Simulation summary

| Crystal | Space group | System | Functional | Calculated band gap [eV] | lab value |
|---|---|---|---|---|---|
| C49 hafnium disilicide | - | - | DFT-r2SCAN | 0.0 | band gap 0 eV (metallic, no gap) |
| PbZr$_3$Si$_4$O$_{16}$ | C222 | - | DFT-HSE06 | 3.9 | - |
| KNbO$_3$ (potassium niobate) | Amm2 | - | r²SCAN+rVV10 | 2.4 | - |
| BaTh₄N₅ | P4/nmm, tetragonal | - | r²SCAN+rVV10 | 0.0 | - |
| Sr2(CN2)Cl2 | C2/m | - | DFT-HSE06 | 5.5 | - |
| KBaAs | F-43m | - | DFT-HSE06 | 1.6 | - |
| LaTaON$_2$ (lanthanum tantalum oxynitride) | Fmmm | - | r²SCAN+rVV10 | 1.0 | LaTaON2 (perovskite): optical gap 2.0 eV (powder, from absorption onset wavelength, diffuse reflectance) |
| La$_2$TeI$_2$ | R$\bar{3}$m | - | vdW-DF3-opt2 | 0.0 | - |
| NaCaVO4 | Cmcm | start: HSE06 | GW (G0W0 from HSE06) | 6.8 | - |
| 2H-silicon carbide | - | - | DFT-HSE06 | 3.2 | band gap 3.35 eV (2H, indirect) |
| BaBi$_3$ | Pm$\bar{3}$m | - | r²SCAN+rVV10 | 0.0 | - |
| CaV$_2$O$_6$ (calcium metavanadate) | C2/m | - | DD-r²SCANH | 5.7 | - |
| LaLuSeS$_2$ | Pnma | - | DFT-HSE06 | 2.4 | - |
| Zn3In2S6 | P3m1 | - | DFT-r2SCAN | 0.2 | band gap 2.74 eV (powder, diffuse reflectance) |
| SrB$_4$N$_4$Te | P2$_1$/m | - | DFT-HSE06 | 2.2 | - |
| Hg$_3$MoO$_6$ | R$\bar{3}$ | - | DFT-HSE06 | 1.5 | - |
| Cs2NaBiCl6 | Fm-3m | - | DFT-HSE06 | 4.7 | optical gap 3.42 eV (UV-vis absorption) |
| ArHgAs$_4$O$_6$ | P6/mmm | - | vdW-DF3-opt2 | 1.5 | - |
| TlPb$_2$BiO$_4$ | Cmm2 | - | r²SCAN+rVV10 | 1.5 | - |
| Rb$_2$GeS$_3$ | C2/m | - | DFT-HSE06 | 3.5 | - |
| CsCu(OH)$_2$ | P2$_1$/c | - | DFT-HSE06 | 4.4 | - |
| Tl2ZrF6 | P-3m1 | - | DFT-HSE06 | 6.0 | - |
| WTeSe | P-3m1 | - | HSE06+D3 | 0.8 | - |